SrCa2F6 [I4/mmm], (100) surface, 7.8 Å film
functional: DFT-LDA
remark: doubtful: it includes the strain energy of another functional's geometry
E$_{surf}$: 0.73 J/m^2

Li2Ag4ZnGa [P4/mmm]
functional: DFT (PBEsol)
volume per atom: 15.1 Å3/atom

CaC2-type BaO$_{2}$
functional: PET-MAD-S 1.6 (machine-learned potential)
volume per atom: 16.5 Å3/atom
experiment: volume 16.33 Å³/atom (diffraction)

Li3LaAg4 [Im-3m]
functional: DFT (PBEsol)
volume per atom: 19.7 Å3/atom